{"compound": "(1 1 0)-oriented anatase TiO₂ surface", "space_group": "No. 141", "system": "5.3 Å film", "method": "DFT-HSE06", "calculated E_g^dir [eV]": 4.455, "expt.": "bulk TiO2 (anatase, I41/amd): smallest direct gap = 3.98 eV (experiment quoted from earlier work)"}